Computed values

Compound  Symmetry  Method  Average volume per atom [A^3/atom]  experimental value
Ba3InS4Cl  I4/mcm  r2SCAN+rVV10  27.9  volume = 27.93 Å³/atom (296 K, diffraction)